Calculated properties

[optB88-vdW] tetragonal Pt₃Cu₄ (#139): D(E) averaged from about 0.2 eV below to about 0.2 eV above EF = 0.593 states/eV per atom
[LDA] tetragonal Mg₃RhAg₂ (#123), In-for-Mg substitution (13-fold site), 1 in every 12 substituted: D(E) averaged from about 0.4 eV below to about 0.4 eV above EF = 0.295 states/eV per atom
[HSE06] tetragonal ZrCoSi (#129), (100)-oriented surface, slab thickness = 13.0 Å: calculated band gap = 0.0 eV
[HSE03] Ta₂NbP, (010) slab, approximately 14 Å thick, indexed in the ordered unit cell, with Mo on the outermost Nb sites: D(E) averaged from about 0.2 eV below to about 0.2 eV above EF = 0.507 states/eV per atom
[MGGAC] tetragonal YSc₂Ir₃ (#123), (110)-oriented surface, slab thickness = 9.1 Å: D(E) averaged from about 0.2 eV below to about 0.2 eV above EF = 0.521 states/eV per atom
[r2SCAN] monoclinic InGa₃N₃As (#8), (010)-oriented surface, slab thickness = 3.5 Å: E_vac − E_VBM = 5.6 eV
[PBEsol] SrCa8Sb6 (R-3), neutral Sb vacancy, 30-atom cell (remark: doubtful: it relaxed to a cell whose proportions differ from the given one's by over 8%): net spin magnetic moment per cell = 0.774 μB, largest on-site spin moment = 0.053 μB
[HSE06] double perovskite Ba₂ScTaO₆ (#225): calculated band gap = 4.7 eV [observed: band gap 4.66 eV (powder, diffuse reflectance)]
[PBEsol] monoclinic ordered AlP₀.₄As₀.₆ (#5), (100)-oriented surface, slab thickness = 4.4 Å: E_vac − E_VBM = 4.8 eV
[SevenNet-l3i5 (machine-learned potential)] monoclinic ordered Li₃Ta₀.₅Nb₀.₅O₄ (#6): arithmetic mean of the Voigt and Reuss shear moduli = 28.00 GPa, VRH-averaged elastic modulus E = 72.31 GPa, highest phonon frequency at q = 0 for the cell used in the calculation = 803.0 cm⁻¹, ΔE_mix vs. Pmn21 Li₃NbO₄ and Pmn21 Li₃TaO₄ = 0.003 meV per atom, VRH Poisson's ratio = 0.291, speed of sound (longitudinal, polycrystalline) = 4.929 km/s
[rMS-RPBEl] hexagonal CrV₂WN₄ (#187), S-for-N substitution (next to 3 V and 3 W), 1 in every 16 substituted (remark: doubtful: it includes the strain energy of another functional's geometry): ΔE_sub = 2.9 eV
[PBEsol] tetragonal MgLaCuGa₂ (#119), (100)-oriented surface, slab thickness = 6.4 Å: D(E) averaged from about 0.2 eV below to about 0.2 eV above EF = 0.713 states/eV per atom
[PET-OMat-S (machine-learned potential)] orthorhombic TaMo₃W₄B₄ (#38): volume = 13 Å³/atom
[r2SCAN] hexagonal Ti₆MnP₂ (#189), (101̄0)-oriented surface, slab thickness = 5.9 Å (remark: doubtful): vacuum work function = 3.6 eV
[MACE-MPA-0 (machine-learned potential)] trigonal LiSr₃Ru₂O₉ (#147), neutral vacant Ru site, 45-atom cell, chemical potentials of the pure elements: defect formation energy = 7.1 eV
[PBEsol] hexagonal HfNiAl (#189): D(E) averaged from about 0.4 eV below to about 0.4 eV above EF = 0.485 states/eV per atom
[TM] hexagonal Co₇Ge₄ (#187): D(E) averaged from about 0.4 eV below to about 0.4 eV above EF = 1.034 states/eV per atom, spin polarization ratio near the Fermi energy = -27.33 %, largest on-site spin moment = 1.111 μB
[HSE06] hexagonal Y₂Cu₂Te (#187), Mn-for-Cu substitution (site 2 of 2), dopant: Mn, 5.56%: D(E) averaged from about 0.4 eV below to about 0.4 eV above EF = 0.486 states/eV per atom, spin polarization ratio near the Fermi energy = -10.28 %, largest on-site spin moment = 4.285 μB
[r2SCAN+SOC] hexagonal CaCuSb (#194), (112̄0)-oriented surface, slab thickness = 4.4 Å: E_vac − E_VBM = 4.2 eV
[PBEsol] hexagonal PtNi₂Cu₃ (#187) (remark: without LO-TO splitting): ω_max(Γ) = 285 cm⁻¹
[revTPSS] cubic CsB₃H₃ (#225), neutral Cu at an interstitial site, 28-atom cell, chemical potentials of the pure elements (remark: doubtful: it includes the strain energy of another functional's geometry): defect formation energy = 4.3 eV
[r2SCAN+SOC] hexagonal TaWC₂ (#187), (112̄0)-oriented surface, slab thickness = 5.9 Å (remark: doubtful: it includes the strain energy of another functional's geometry): surface energy per unit area = 3.3 J/m^2
[r2SCAN-L] monoclinic HfTa₄VC₄ (#10), neutral C self-interstitial, 30-atom cell, chemical potentials of the pure elements (remark: doubtful: it includes the strain energy of another functional's geometry): defect formation energy = 0.3 eV
[HSE06] monoclinic Mg₂TaN₃ (#12), Mo-for-Ta substitution, 1 in every 6 substituted (remark: doubtful: differences from other cells or methods may come from unequal k-meshes, smearings or other settings): largest on-site spin moment = 0.548 μB
[v2-sregTM] MgV4AlC2 (P-6m2), neutral Al vacancy, 32-atom cell: D(E) averaged from about 0.4 eV below to about 0.4 eV above EF = 0.686 states/eV per atom
[PBEsol] RhCo4 (R-3m), (10-11) surface, 4.4 Å film: D(E) averaged from about 0.2 eV below to about 0.2 eV above EF = 1.333 states/eV per atom, spin polarization ratio near the Fermi energy = -50.59 %, largest on-site spin moment = 1.915 μB
[HSE06] cubic gallium monoarsenide: calculated width of the largest electronic gap close to EF = 1.360 eV, calculated occupied-unoccupied gap = 1.360 eV [observed: band gap 1.42 eV (298 K, direct)]
[r2SCAN+rVV10] triclinic GaPOS₃ (#1), neutral vacant O site, 36-atom cell, chemical potentials of the pure elements (remark: doubtful: it includes the strain energy of another functional's geometry): defect formation energy = 3.9 eV
[PET-MAD-S 1.6 (machine-learned potential)] monoclinic PtPd₃Sb (#12), Ag-for-Pd substitution (next to 6 Pd, 1 Pt and 5 Sb), 1 in every 18 substituted: ΔE_sub = 0.6 eV
[r2SCAN] orthorhombic Al₅Ge (#65), neutral Ge-on-Al antisite defect (site 3 of 3), 36-atom supercell: mean outward NN displacement Δr around the defect = 0.021 Å, max. displacement of host atoms = 0.082 Å
[HSE06] monoclinic Cu₂RuPtZn (#5): ΔHf = 0.0 eV atom⁻¹
[PBEsol] Rb4O8I3Cl (Imm2) (remark: doubtful: two programs disagree under PBEsol): ΔHf = -0.9 eV atom⁻¹